Computed values

cesium lead trichloride (#160)
functional: HSE06@PBE
calculated band gap: 2.48 eV

collapsed tetragonal CaFe2As2 (I4/mmm)
functional: LDA (VWN)
near-Fermi-level density of states (DOS, window half-width ≈ 0.2 eV): 0.480 states/eV per atom

RuPtCu2Al8 (C222), -1.5% biaxial strain in the (001) plane
functional: TPSS
near-Fermi-level density of states (DOS, window half-width ≈ 0.4 eV): 0.411 states/eV per atom

tantalum(IV) sulfide, 2D slab
functional: PW91
minimum optical phonon frequency ω_min at the Γ point (imaginary modes negative): 217.6 cm-1

BiNiO2S (Pmm2)
functional: rev-vdW-DF2
near-Fermi-level density of states (DOS, window half-width ≈ 0.4 eV): 0.432 states/eV per atom

Ga2AlSb3 (#44)
functional: LDA
calculated band gap: 0.28 eV

PtNiCu2Al4 (Pmmm), -1% biaxial strain in the (001) plane
functional: r²SCAN
calculated band gap: 0.00 eV

MnS (R-3m), +3.6% biaxial strain in the (0001) plane
functional: PBE+U
magnetization M: 0.00 Bohr magnetons per atom

Ti4Se4TeS3, 2D slab
functional: PET-MAD-S 1.6 (machine-learned potential)
formation energy from the elements: -1.31 eV/atom

Pt2Si (Pnnm)
functional: AM05
remark: doubtful: it includes the strain energy of another functional's geometry
formation energy from the elements: -0.50 eV/atom
lab value: Pt2Si (I4/mmm): formation enthalpy = -190 kJ/mol, or -0.64 eV/atom (298.15 K, calorimetry)

NbCoB (#189)
functional: PET-OMat-S (machine-learned potential)
C44: 173.9 GPa
Poisson's ratio νH in the Hill approximation: 0.268
speed of sound (longitudinal, polycrystalline): 7.284 km/s
polycrystalline transverse sound velocity: 4.102 km/s
θD from the mean sound velocity: 609.9 K

Zr3Si3N8 (P-6), -1.6% biaxial strain in the (0001) plane
functional: HSE06@PBE
calculated band gap: 3.20 eV

Ta2Nb5VN8 (#156)
functional: PET-MAD-S 1.6 (machine-learned potential)
formation energy from the elements: -0.95 eV/atom

h-BN (P63/mmc), +5.4% shear strain between [1-100] and [11-20]
functional: rev-vdW-DF2
avg. NN distance rNN: 1.431 Å
shortest B–neighbor distance in the first coordination shell: 1.431 Å
first-shell B bond distance (max.): 1.471 Å

Sc2LaAlO6 (#146), under an applied pressure of 9 GPa
functional: LDA
directional harmonic mean hole mass ⟨1/mh*⟩⁻¹: 1.817 m_e

W3NbO8 (#10), using the Ti3NbO8 cell parameters
functional: PBE
near-Fermi-level density of states (DOS, window half-width ≈ 0.4 eV): 0.562 states/eV per atom

MgO (Fm-3m), at 5 GPa
functional: r²SCAN
average volume per atom: 9.0 A^3/atom
lab value: MgO (Fm-3m) at ambient pressure: volume = 9.34 Å³/atom (300 K, diffraction)

PtSSe (#164), P-3m1 atomic arrangement with 12% mixed pairs
functional: r2SCAN+D3(BJ)
remark: doubtful: it includes the strain energy of another functional's geometry
formation energy from the elements: -0.46 eV/atom

CoRhAl2 (#123)
functional: PET-OMat-S (machine-learned potential)
formation energy from the elements: -0.83 eV/atom

YScInN3 (#107)
functional: r²SCAN
average volume per atom: 13.0 A^3/atom

VSnSe4, 2D slab, -1% in-plane uniaxial strain perpendicular to the shortest lattice vector
functional: PET-OMat-S (machine-learned potential)
E_strained − E_unstrained: 0.611 meV/atom
σ2D (uniaxial, tensile positive): -0.502 N/m

CdMnSeTe (#160), antiferromagnetic order between adjacent (10-11) planes
functional: PBE
remark: doubtful: it includes the strain energy of another functional's geometry
total energy relative to the ferromagnetically initialized calculation: -44.35 meV per Mn atom

CdZnSSe (#38), using the PbZnSSe cell parameters
functional: PBE
near-Fermi-level density of states (DOS, window half-width ≈ 0.2 eV): 0.192 states/eV per atom
mean Fermi speed: 3.739 10⁵ m/s

TiCu (#123)
functional: SevenNet-0 (machine-learned potential)
average volume per atom: 14.6 A^3/atom
lab value: volume = 14.08 Å³/atom (diffraction)

RuCoNiSi6 (#107)
functional: SevenNet-l3i5 (machine-learned potential)
average volume per atom: 13.7 A^3/atom

tetragonal SRO327
functional: HSE06
calculated band gap: 0.00 eV

Cr6PAs5 (#155)
functional: r²SCAN
remark: doubtful: it includes the strain energy of another functional's geometry
formation energy from the elements: -0.35 eV/atom

TaNbO5 (Cmmm)
functional: PBE
calculated band gap: 1.32 eV

Ru3Co (#44), under uniaxial strain of -3% in the [010] direction
functional: PBEsol
lattice constant a: 2.687 Å
b-axis lattice constant: 8.066 Å
lattice parameter c: 4.582 Å
ρ: 12.11 g/cc
avg. NN distance rNN: 2.518 Å
shortest Co–neighbor distance in the first coordination shell: 2.514 Å

AsPN2Cl4 (Cm), +3% uniaxial strain along [010]
functional: PBE+D3(BJ)
electron band mass: 3.27 m_e

TiSiC2 (#160)
functional: SevenNet-l3i5 (machine-learned potential)
minimum optical phonon frequency ω_min at the Γ point (imaginary modes negative): 137.9 cm-1

TaTi3Se8 (#164)
functional: LDA
formation energy from the elements: -1.07 eV/atom